Calculated properties

With r²SCAN, we obtain for Co3NiSi8 (space group Cmmm, orthorhombic) (+2% uniaxial strain along [010]) a mean atomic volume of 12.6 Å3/atom.
With r2SCAN+D3(BJ), we obtain for 3R-WS2 (space group R3m, rhombohedral) a calculated VBM–CBM gap of 1.15 eV. Measurements on WS2 (R3m) find an optical gap of 2.07 eV (3R).
With GGA-PBE, we obtain for SrPbSn2O6 (space group Pmm2) a calculated VBM–CBM gap of 0.88 eV.
Calculations on Bi2S3 (space group R-3m, rhombohedral) with LDA yield a mean atomic volume of 24.7 Å3/atom. As measured, Bi2S3 (Pnma) has a volume of 25.35 Å³/atom (diffraction).